| Crystal | Space group | Case | Functional | Remark | Result | experiment |
|---|---|---|---|---|---|---|
| Lu$_{2}$TaNbO$_{8}$ | C2 | - | r2SCAN | - | directionally averaged hole effective mass (harmonic mean) 1.799 m₀ | - |
| WMoAl$_{10}$ | P312 | -1% uniaxial strain along [11-20] | EAM (force field) | - | average volume per atom 16.9 A^3/atom | - |
| Cu$_{4}$Ti$_{3}$Al | Im$\bar{3}$m | - | EAM (force field) | without LO-TO splitting | top zone-centre optical mode 290 cm^-1 | - |
| LaZrBr2 | R3m | -0.5% biaxial strain in the (0001) plane | LDA | - | average Fermi velocity 1.091 10⁵ m/s; energy difference ΔE with respect to the unstrained lattice 0.243 meV/atom; ⟨σ$_{∥}$⟩ (tension positive) -0.396 GPa | - |
| cubic Rb$_{2}$S | - | - | MACE-MPA-0 (machine-learned potential) | - | frequency of the lowest Γ-point optical mode (negative values denote imaginary frequencies) 76.18 cm^-1 | - |
| InAl$_{5}$ | C2/m | - | PBEsol | doubtful | near-Fermi-level density of states (DOS, window half-width ≈ 0.2 eV) 0.385 states/eV per atom | - |
| Ga$_{2}$PSb | P$\bar{4}$m2 | - | MACE-MPA-0+D3(BJ) (machine-learned potential) | - | formation energy from the elements -0.21 eV atom⁻¹ | - |
| In$_{4}$SeS$_{3}$ | P1 | - | PET-OMAD-S+D3(BJ) (machine-learned potential) | - | incompressibility 52 GPa | - |
| Ge$_{5}$Si$_{7}$ | P3m1 | - | PET-OMat-S (machine-learned potential) | - | isotropic shear modulus μ (Hill approximation) 52.10 GPa; E$_{VRH}$ 125.9 GPa; C11 145.4 GPa; C12 40.52 GPa; C13 26.75 GPa; C33 167.4 GPa | - |
| NaCoNiF$_{6}$ | P4$_{2}$nm | - | r2SCAN | - | maximum site-projected spin moment 3.200 μ_B | - |
| B2 CuZr | - | +0.5% uniaxial strain along [110] | PET-OMat-S (machine-learned potential) | - | average volume per atom 17.4 A^3/atom | - |
| ZrMoCN | P3m1 | - | PBE | without LO-TO splitting | top zone-centre optical mode 607 cm^-1 | - |
| VAlO$_{3}$ | R$\bar{3}$ | -3% biaxial strain in the (0001) plane | PBEsol | - | near-Fermi-level density of states (DOS, window half-width ≈ 0.2 eV) 0.358 states/eV per atom; DOS spin polarization near E$_{F}$ -87.61 %; maximum site-projected spin moment 0.703 μ_B; energy difference ΔE with respect to the unstrained lattice 15.20 meV/atom; ⟨σ$_{∥}$⟩ (tension positive) -6.535 GPa | - |
| In$_{2}$Ga$_{5}$N$_{7}$ | I$\bar{4}$m2 | -0.8% biaxial strain in the (001) plane | PBEsol | - | ε$_{zz}$ (z normal to the (001) plane) 0.898 % | - |
| WMoTe$_{4}$ | - | two-dimensional crystal | PBE0 | - | ionization energy 5.44 eV | - |
| In$_{3}$Al$_{3}$PSb$_{5}$ | Pm | - | PBEsol | - | formation energy from the elements -0.11 eV atom⁻¹ | - |
| Ta | Im$\bar{3}$m | - | PBE | - | average volume per atom 18.3 A^3/atom | volume = 18.01 Å³/atom (diffraction) |
| Zn$_{3}$Sc$_{2}$O$_{6}$ | R3m | - | SevenNet-l3i5 (machine-learned potential) | - | average volume per atom 12.6 A^3/atom | - |
| KLaTi$_{2}$O$_{6}$ | Amm2 | +1.2% shear strain between [001] and [100] | PBE | doubtful | directionally averaged hole effective mass (harmonic mean) 1.287 m₀ | - |
| YTlS2 | P63/mmc | - | LDA | - | average volume per atom 24.2 A^3/atom | - |
| MgCuPCl | Pmm2 | +1.5% uniaxial strain along [100] | SevenNet-0 (machine-learned potential) | - | energy difference ΔE with respect to the unstrained lattice 0.300 meV/atom; uniaxial stress (+ tensile, − compressive) 0.280 GPa | - |
| AuInBr$_{4}$ | R$\bar{3}$m | - | r2SCAN | doubtful: it includes the strain energy of another functional's geometry | formation energy from the elements -0.49 eV atom⁻¹ | - |
| Zr$_{3}$Ti$_{4}$N$_{7}$ | C2/m | -0.8% uniaxial strain along [001] | PBEsol | - | calculated electronic band gap 0.00 eV | - |
| Sc2MgHfO6 | R-3 | at 3 GPa | r²SCAN+rVV10 | - | calculated electronic band gap 4.93 eV | - |